DFT results

Calculations on ReO3-type scandium trifluoride(100) surface with r2SCAN+rVV10 yield an E_vac − E_VBM of 10.02 eV.
Calculations on NaORb(100) surface in P4/nmm, #129 with HSE06, with the vacuum from r2SCAN+rVV10 yield an ionisation potential at the HSE06 level of 3.26 eV and a HSE06 electron affinity of -0.56 eV.
Calculations on PPd4(100) surface in P-42_1c, #114 with r²SCAN (remark: perhaps lowered by a distortion) yield a surface energy σ of 1.47 J/m^2.
With VASP (HSE06 on PBE+U geometries), we obtain for the Sr impurity in 700-nm-thick Ga19In17N36 with a doping concentration of 1 × 10¹⁷ cm⁻³ a trap level above the valence band edge of 0.7932 eV, a base-10 logarithm of the SRH lifetime τ_SRH of -9.47 s, a V_oc of 1.17 V and a dark current density (log10) of -13.8 A/cm².
With r2SCAN+rVV10, we obtain for Br6GdLa in R3, #146 (remark: the magnetic order is undecided) a maximum on-site magnetic moment of 6.97 Bohr magnetons, a saturation magnetic polarisation J_s of 0.27 T and an energy of the lowest non-ferromagnetic order relative to the ferromagnetic state of 0.0 meV per magnetic atom.
In the lab, Be (P63/mmc) shows a work function of 480 kJ/mol, or 4.97 eV. Calculations on the (10-10) surface plane of beryllium (Be) in P6_3/mmc, #194 with r²SCAN yield a workfunction of 4.52 eV.
With r2SCAN+rVV10, we obtain for Ag2Cl6Zr in P-31m, #162 an average volume per atom of 23.9 Å³ per atom.
Experiment gives BiOI (P4/nmm) a volume of 24.34 Å³/atom (295 K, diffraction). With vdW-DF3-opt2, we obtain for matlockite-type bismuthyl iodide an average volume per atom of 24.6 Å³ per atom.
With PBE, we obtain for CrB-type nickel monoboride(110) surface (no spin) a surface energy σ of 1.85 J/m^2.
Calculations on Si: silicon with 2 C, 1 N and 1 H added, and 1 Si removed, structure 540ec3 with our DFT code (PBEsol) yield an energy change from the start of -1.70 eV.
With r²SCAN, we obtain for zinc chromate(VI) (ZnCrO4) in Cmcm, #63 a net magnetization of 0.00 μ_B/atom.
With r²SCAN, we obtain for EuGa2Al2 in I4/mmm an average volume per atom of 20.0 Å³ per atom.